crystal  space group  theory  remark  formation energy [eV/atom]  expt.
tetragonal ordered In$_{0.75}$Ga$_{0.25}$Sb  P-4m2  DFT (PBEsol)  -  -0.08  -
hexagonal cobalt telluride CoTe  P6$_{3}$/mmc  DFT-LDA  -  -0.18  formation enthalpy -37.6 kJ/mol (NiAs type, 298 K)
orthorhombic GePb$_{2}$SeTe$_{2}$  Imm2  DFT-LDA  -  -0.29  -
CaZnCN  P4/nmm  DFT (r2SCAN)  -  -0.32  -
monoclinic lead magnesium tin telluride Pb$_{2}$MgSnTe$_{4}$  P2/m  DFT (PBEsol)  -  -0.45  -
tetragonal CLaMo$_{2}$Si$_{2}$  P4/mmm  hybrid DFT (HSE06)  -  -0.53  -
orthorhombic La-Y-Pt compound LaYPt$_{2}$  Amm2  MACE-MPA-0 (machine-learned potential)  -  -1.22  -
cubic lithium silver telluride LiAgTe  F-43m  AM05  -  -0.52  -
NaAcPb2Se4  #139  PBEsol+SOC  doubtful: it includes the strain energy of another functional's geometry  -1.09  -
trigonal AlB$_{2}$N$_{2}$P  P3m1  rVV10  -  -0.49  -
Sc4In3GaO12  P-1  optB88-vdW  doubtful: it includes the strain energy of another functional's geometry  -2.76  -
rhombohedral barium calcium bismuth bromide BaCaBiBr  R-3m  PET-OMat-S (machine-learned potential)  -  -1.45  -
tetragonal ordered Mg$_{0.25}$Zn$_{0.75}$O  P-4m2  DFT (r2SCAN)  -  -1.93  -
orthorhombic silver lead sulfide Ag$_{2}$PbS$_{3}$  Cmc2$_{1}$  DFT (PBEsol)  -  -0.09  -
monoclinic Hg$_{2}$SSe$_{4}$TeZn$_{4}$  Cm  hybrid DFT (HSE06)  -  -0.61  -
tetragonal Ba-Sr-Mg-Ag compound Ba$_{2}$SrMgAg$_{2}$  I4/mmm  DFT (PBEsol)  -  -0.16  -
monoclinic ordered NaIn$_{2}$I$_{1.5}$Cl$_{1.5}$  C2  WC  doubtful: it includes the strain energy of another functional's geometry  -0.97  -
La2Ag2SbP  P-6m2  DFT (r2SCAN)  -  -0.84  -
orthorhombic La-Y-Cu-In compound LaYCu$_{2}$In$_{6}$  Amm2  WC  doubtful: it includes the strain energy of another functional's geometry  -0.36  -
monoclinic Pt$_{3}$SSe$_{4}$Te  Cm  HSE06+D3(BJ)  doubtful: it includes the strain energy of another functional's geometry  -0.44  -
phi-AgIn$_{2}$  I4/mcm  WC  -  -0.04  -
TaTiW  Imma  vdW-DF3-opt2  doubtful: it includes the strain energy of another functional's geometry  -0.01  -
AlWCN  P3m1  DFT (r2SCAN)  -  -0.34  -
monoclinic Cd$_{3}$GaIn$_{2}$P$_{3}$Se$_{3}$  Cm  rMS-RPBEl  -  -0.37  -
rhombohedral LaNSbZn  R3m  SOGGA  -  -0.71  -
La2AgCu  P4/mmm  DFT (r2SCAN)  -  -0.19  -
orthorhombic magnesium vanadium oxide MgV$_{2}$O$_{5}$  Cmcm  hybrid DFT (HSE06)  doubtful: it includes the strain energy of another functional's geometry  -2.72  -
orthorhombic Ag$_{2}$STe$_{2}$Ti  Cmc2$_{1}$  DFT (PBEsol)  doubtful: a reported test of magnetic order or of stability may not show what is said of it  -0.46  -
BiTeI  C2/m  MS-PBEl  doubtful: it includes the strain energy of another functional's geometry  -0.29  BiTeI (P3m1): formation enthalpy -82.58 kJ/mol, or -0.2853 eV/atom (298 K, EMF data of Aliev and Babanly 2008)
hexagonal sodium magnesium phosphide NaMgP  P-6m2  AM05  -  -0.36  -
orthorhombic potassium palladium sulfide K$_{2}$PdS$_{2}$  Immm  PET-OMat-S+D3(BJ) (machine-learned potential)  -  -1.03  -
rhombohedral potassium niobium oxide KNbO$_{2}$  R3m  RPA@r²SCAN  -  -2.26  -